| Formula | Space group | System | Functional | Remark | Result | experimental value |
|---|---|---|---|---|---|---|
| gamma-GaSe | R3m, no. 160 | - | r2SCAN+rVV10 | - | formation energy -0.67 eV/atom | GaSe (phase not stated): formation enthalpy -161.2 kJ/mol, or -0.8354 eV/atom |
| MgCd4O5 | P3m1, no. 156 | - | r2SCAN | - | formation energy -1.48 eV/atom | - |
| Ni3(AsO4)2 | Cmce, no. 64 | - | r2SCAN+U | the magnetic order is undecided | net spin moment 0.15 μ_B/atom | - |
| Fe5Co6Al (100) | Immm, no. 71 | - | r2SCAN | - | surface energy 2.66 J/m² | - |
| SrLa2O4 (001) | Pnma, no. 62 | - | r2SCAN | - | EA (semi-local DFT) 1.63 eV; ionization potential (semilocal DFT) 5.34 eV | - |
| HfRuB2 | Pnma | (201) surface | r2SCAN | - | E_vac − EF 4.29 eV | - |
| CaFeSi2O6 | C2/c, no. 15 | ion: H, by: interstitial, directions: 1 | a learned potential (on structures that it relaxed and DFT didn't) | - | lowest barrier to long-range interstitial H migration from a machine-learned interatomic potential 0.221 eV | - |
| MoSi31 | Cm | - | r2SCAN | - | formation energy 0.10 eV/atom | - |
| Li9Mn7O16 | P-1, no. 2 | - | r2SCAN+U | - | bulk modulus B 109 GPa | - |
| Bi2SiS4 (0001) | R-3m, no. 166 | - | r2SCAN+rVV10 | - | surface energy 0.14 J/m² | - |
| RbAg3Te2 | C2/m, no. 12 | - | HSE06 | - | computed bandgap 0.95 eV | - |
| AgFeMo2O8 | C2/m, no. 12 | neutral O vacancy | r2SCAN+rVV10 | - | vacancy-induced change in total magnetic moment 0.50 μ_B | - |
| BaSrO2 | R-3m, no. 166 | Cl at an interstitial site | r2SCAN | with one O atom pushed out of its site, with the framework broken | binding energy for single-Cl insertion -1.05 eV | - |
| Sr2ZnGe2O7 melilite | - | - | HSE06 | - | computed lowest direct bandgap 5.05 eV | band gap 4.31 eV (powder, 295 K, diffuse reflectance) |
| Tl2CdBr8 | C2/m, no. 12 | - | r2SCAN+rVV10 | - | bulk modulus B 16 GPa | - |
| RbAlO2 | Pbca, no. 61 | - | r2SCAN | - | formation energy -2.79 eV/atom | - |
| NaSb(PO4)2 | C2/m, no. 12 | - | r2SCAN+rVV10 | - | bulk modulus B 49 GPa | - |
| SrMg2Sb2 | P-3m1, no. 164 | face: (0 0 1) | a search for surface states (r2SCAN) | - | computed energy range of the band gap covered by surface states 0.00 eV; computed band gap narrowing due to occupied surface states 0.00 eV; computed extent of unoccupied surface states into the band gap 0.00 eV | - |
| MgZn3Se4 | P-43m, no. 215 | - | r2SCAN+rVV10 | - | net spin moment 0.00 μ_B/atom | - |
| Mn7InN2 (001) | P4/mmm, no. 123 | - | r2SCAN | - | surface energy 1.08 J/m² | - |
| BaCu9Ge4 (001) | I4/mcm, no. 140 | - | RPBE | - | RPBE adsorption energy of H -0.13 eV; RPBE adsorption energy of S -0.99 eV; difference in energy of adsorption (H minus S) at the GGA-RPBE level 0.86 eV | - |
| InZr3N2 | P63/mmc, no. 194 | - | r2SCAN | - | surface energy of the easiest face's energetically favored termination at the upper limit of the N chemical potential 1.57 J/m²; electron work function for the energetically most favorable surface orientation and termination in the nitrogen-rich limit 3.40 eV | - |
| quaternary Heusler MnCoRhSn | - | - | r2SCAN | - | mean atomic volume 14.4 Å3/atom | - |
| MgTa2O4 | Pnnm, no. 58 | - | r2SCAN | - | formation energy -2.72 eV/atom | - |